When Cl6MnRh (C2, #5) (up-up-down spin configuration) is calculated with LDA+U, the largest spin moment on one atom is 3.916 μB and the energy relative to the parallel start is 2.642 meV per Mn atom.

When Cs2F6LiRh (P-3m1, #164) (-2% [11-20] uniaxial strain) is calculated with DD-r2SCANH, the calculated band gap is 7.79 eV.

We ran GFN1-xTB (tight binding) on B4NP2As (Pmm2) and found that its volume is 10.7 Å³ per atom.

We ran MVS on CrOBrCl3 (P1) (on the lattice of MoOBrCl3) and found that its density of states within about 0.4 eV of the Fermi level is 0.362 states/eV per atom, its spin polarisation near the Fermi level is 58.27 % and its largest spin moment on one atom is 0.698 μB.

When CoGaRuTa (F-43m, #216) ((111)-plane biaxial strain: -2%) is calculated with HSE06, the calculated band gap is 0.00 eV.

We ran r2SCAN on hexagonal titanium diboride and found that its volume is 8.5 Å³ per atom. Experiment gives it a volume of 8.55 Å³/atom (diffraction).

When RuNi3Cu3Al (R3m) is calculated with optPBE-vdW, the density of states within about 0.2 eV of the Fermi level is 0.929 states/eV per atom.

We ran r2SCAN on AsGa2In2P3 (Pm, #6) ((001)-plane biaxial strain: +0.75%) and found that its lattice constant a is 7.058 Å, its lattice constant b is 4.078 Å, its lattice constant c is 7.032 Å, its density is 4.674 g/cm³, its mean distance to the nearest neighbour is 2.441 Å and its shortest distance from P to its first shell of neighbours is 2.372 Å.

We ran LDA on AgCu4Ga2LiS8 (Amm2, #38) ((010)-plane biaxial strain: +2%) and found that its density of states within about 0.4 eV of the Fermi level is 0.642 states/eV per atom.

We ran PBEsol on HgPb5S3Te3 (P3m1, #156) and found that its volume is 28.4 Å³ per atom.

We ran r2SCAN+D3(BJ) on C2H4N2S2 (P21/c, #14) (under an applied pressure of 2 GPa) and found that its lattice constant a is 3.707 Å, its lattice constant b is 7.480 Å, its lattice constant c is 8.057 Å, its density is 1.839 g/cm³, its mean distance to the nearest neighbour is 1.179 Å and its shortest distance from N to its first shell of neighbours is 1.032 Å.

We ran LDA on a two-dimensional (2D) nanosheet of GeInSbTe4 (remark: doubtful) and found that its ionization potential is 4.97 eV.